| Formula | Space group | Case | experiment | Functional | Remark | Result |
|---|---|---|---|---|---|---|
| NiPd4 | I4/mmm | - | - | DFT (r2SCAN) | doubtful: two programs disagree under PBEsol | D(E) averaged from about 0.2 eV below to about 0.2 eV above E_F 1.050 states/eV per atom |
| AgLi3Lu4Te8 | P-3m1 | - | - | DFT (r2SCAN) | - | volume per atom 27.8 Å^3/atom |
| rutile vanadium(IV) oxide | - | lanthanum at the vanadium position (La_V), 1 out of 8 | - | DFT-LDA | doubtful: it includes the strain energy of another functional's geometry | substitution energy E_sub 0.47 eV |
| Pd5TaZn4(110) surface | P4/mmm | 6.0-Å-thick slab | - | vdW-DF2 | doubtful: it includes the strain energy of another functional's geometry | surface energy 0.93 J m-2 |
| Cu2MoTe4 | I-4 | neutral Cu vacancy, 35-atom cell, from the pure elements | - | WC | doubtful: it includes the strain energy of another functional's geometry | formation energy E_f 0.61 eV |
| CoTi2 | I4/mmm | - | CoTi2 (Fd-3m): volume 12.70 Å³/atom (diffraction) | SevenNet-l3i5 (machine-learned potential) | - | volume per atom 14.5 Å^3/atom |
| Fe2Ni3Pt4 | C2/m | - | - | DFT (PBEsol) | - | volume per atom 12.8 Å^3/atom |
| cuprous hexafluoroantimonate | Fm-3m | niobium at the antimony position (NbSb), 1 out of 4 | - | hybrid DFT (HSE06) | - | total magnetic moment per cell 0.000 μ_B; largest local magnetic moment (spin contribution) 0.000 μ_B |
| AsLaS | Pnma | neutral lanthanum vacancy (VLa), cell size N_atoms = 48 | - | DFT (r2SCAN) | - | calculated occupied-unoccupied gap 0.000 eV |
| B4OsPu(010) surface | Cmmm | 9.4-Å-thick slab | - | DFT (r2SCAN) | not the ground state | magnetization M 0.72 μB/atom |
| Ag2Se2SiTe2Zn | Fmm2 | - | - | DFT (PBEsol) | - | volume per atom 26.3 Å^3/atom |
| KNbO3 | Amm2 | As substituting for O (6-fold site), 1 in 18 | - | hybrid DFT (HSE06) | - | calculated largest spacing between adjacent energy levels near the Fermi level 1.286 eV; calculated occupied-unoccupied gap 1.286 eV; total magnetic moment per cell 1 μ_B; largest local magnetic moment (spin contribution) 0.436 μ_B |
| MoS8Ta2W | P3m1 | neutral antisite molybdenum on the tantalum sublattice (MoTa) (site 1 of 2), 48-atom host supercell, chemical potentials taken from the elemental phases | - | rev-vdW-DF2 | doubtful: it includes the strain energy of another functional's geometry | formation energy E_f 0.53 eV |
| S2Sc6SeTe3(010) surface | C2/m | 5.8-Å-thick slab | - | HSE12s | - | electron work function 3.02 eV |
| N3NbSr2 | C2/c | tantalum at the niobium position (TaNb), 1 out of 4 | - | MACE-MPA-0 (machine-learned potential) | - | substitution energy E_sub -0.61 eV |
| Ag12In6Sn | R-3 | neutral indium vacancy (VIn), 38-atom host supercell, chemical potentials taken from the elemental phases | - | DFT (PBEsol) | - | formation energy E_f 0.29 eV |